DFT results

We ran EAM (force field) on Cu and found that its bulk modulus K is 138 GPa. When it is measured, the bulk modulus is 135.3 GPa (single crystal, from literature single-crystal elastic constants). We ran GGA-PBEsol on Hf8Al4CN3 in P-3m1 and found that its length of lattice vector a is 3.186 angstrom, its lattice constant c is 28.41 angstrom, its calculated density is 10.57 g/cm3, its average nearest-neighbour interatomic distance is 2.404 angstrom, its minimum distance from Hf to its nearest neighbors is 2.222 angstrom and its maximum distance from Hf to its first-shell neighbors is 2.232 angstrom. We ran GGA-PBEsol on Sr2HfRuO6 in I4/m (+2% biaxial strain in the (001) plane, other dimensions held) and found that its magnetization M is 0.2 Bohr magnetons per atom. We ran GGA-PBEsol on LaYSc2O6 in P4/mmm and found that its mean atomic volume is 13 Å³/atom. We ran PET-OMat-S (machine-learned potential) on Ti6CN5 in C2/m (+3% biaxial strain in the (001) plane) and found that its strain-induced change in total energy is 28.21 meV atom⁻¹ and its average in-plane stress (tensile positive) is 14.73 GPa. We ran SevenNet-0 (machine-learned potential) on rhombohedral BiFeO3 in R3c (-1.2% biaxial strain in the (0001) plane) and found that its strain-induced change in total energy is 2.328 meV atom⁻¹ and its average in-plane stress (tensile positive) is -2.393 GPa. We ran AM05 on Ni3Au in Pm-3m and found that its elastic stiffness constant C12 is 180.6 GPa, its elastic stiffness constant C44 is 121.8 GPa, its largest on-site spin moment is 0.506 Bohr magnetons, its Poisson's ratio from the Hill-averaged bulk and shear moduli is 0.334, its longitudinal acoustic velocity (polycrystalline average) is 4.885 km s⁻¹ and its aggregate shear-wave velocity VS is 2.437 km s⁻¹. When Ga2AlP2As in P3m1 is calculated with MACE-MPA-0 (machine-learned potential), the softest optical mode frequency at q = 0 (negative if unstable) is 66.43 cm⁻¹. We ran r²SCAN on Y3Cr5GeO14 in P3 and found that its largest on-site spin moment is 2.900 Bohr magnetons. We ran GGA-PBE on Sn2ZrTiO6 in Pmm2 (+2% uniaxial strain along [001]) and found that its strain-induced change in total energy is 0.441 meV atom⁻¹ and its uniaxial tensile stress (negative in compression) is 0.456 GPa. When rock-salt InN in Fm-3m is calculated with AM05, the mean atomic volume is 13 Å³/atom. As measured, InN (P63mc) has a volume of 15.39 Å³/atom (diffraction). When a free-standing 2D crystal of Hf3ZrSe4Te4 (-3% biaxial strain in its plane) is calculated with GGA-PBE, the average nearest-neighbour interatomic distance is 2.730 angstrom, the distance between the outermost atomic planes is 3.463 angstrom, the minimum distance from Se to its nearest neighbors is 2.647 angstrom and the maximum distance from Se to its first-shell neighbors is 2.676 angstrom. We ran rev-vdW-DF2 on MoSeTe in Pm (remark: doubtful) and found that its electron effective mass m* is 0.58 m0. When CsInCl2 in Cmcm is calculated with PET-MAD-S 1.6 (machine-learned potential) (remark: without LO-TO splitting), the highest-frequency Γ mode without LO–TO splitting is 161 cm⁻¹. When Fe4PtNi3 in P4/mmm (+6.75% shear strain between [001] and [110]) is calculated with GGA-PBEsol, the electronic density of states near the Fermi level (within about 0.2 eV) is 0.671 states/eV per atom, the spin polarization P close to the Fermi level is -34.96 %, the largest on-site spin moment is 2.635 Bohr magnetons, the strain-induced change in total energy is 22.09 meV atom⁻¹ and the shear stress component is 9.108 GPa. We ran PET-MAD-S 1.6+D3(BJ) (machine-learned potential) on InAl2F9 in P4/mmm and found that its softest optical mode frequency at q = 0 (negative if unstable) is -137.4 cm⁻¹. When B2 YRh (at 2 GPa) is calculated with r²SCAN (remark: without LO-TO splitting), the highest-frequency Γ mode without LO–TO splitting is 151 cm⁻¹. We ran LAK on Sr2Ti2Sb2OF2 in I4/mmm (remark: doubtful: it includes the strain energy of another functional's geometry) and found that its formation enthalpy is -2.4 eV atom⁻¹. When Cu3Sc2AlO6 in C2/m (on the lattice of Cu3In2AlO6) is calculated with PBE0, the computed bandgap energy is 4.3 eV. When a sheet of TiSe2 (on the lattice of TiS2) is calculated with HSEsol, the electron affinity χ is 5.4 eV. We ran r²SCAN on AgCrSeTe in R3m (-1.5% biaxial strain in the (0001) plane) and found that its magnetization M is 0.8 Bohr magnetons per atom. When ScHf2TaO8 in I-4 (+3% biaxial strain in the (001) plane) is calculated with GGA-PBE, the harmonic mean of the directional hole effective masses is 1.580 m0. We ran GGA-PBEsol on InAl3O6 in Cm and found that its computed bandgap energy is 1.5 eV. When a sheet of HfPt2SSe5 is calculated with HSE06@PBE, the computed lowest direct band-gap energy E_dir is 1.783 eV. When Sn5C4Ge in R3m (at 5 GPa) is calculated with LDA, the mean atomic volume is 16 Å³/atom. When InGaAlN3 in Cm (-1.5% biaxial strain in the (001) plane) is calculated with PET-OMat-S (machine-learned potential), the mean atomic volume is 12 Å³/atom. We ran MACE-MPA-0 (machine-learned potential) on Cd5HgS6 in P-3m1 and found that its mean atomic volume is 21 Å³/atom. When NbZr2TiO8 in C2/m is calculated with MACE-MPA-0 (machine-learned potential), the bulk modulus K is 191 GPa. When Sr2TiSnO6 in I4/m (on the lattice of Sr2HfSnO6) is calculated with mBJ, the computed lowest direct band-gap energy E_dir is 3.156 eV. We ran GGA-PBE on ZrTiSi2 in Pmn21 (-1% biaxial strain in the (010) plane) and found that its computed bandgap energy is 0.0 eV. We ran optB88-vdW on SnPb3Se2Te2 in Pm (remark: doubtful: it includes the strain energy of another functional's geometry) and found that its formation enthalpy is -0.5 eV atom⁻¹. We ran HSEsol on omeiite (OsAs2) in Pnnm and found that its computed bandgap energy is 1.3 eV. Experiment gives it an optical gap of 0.9 eV (298 K, approximate, diffuse reflectance).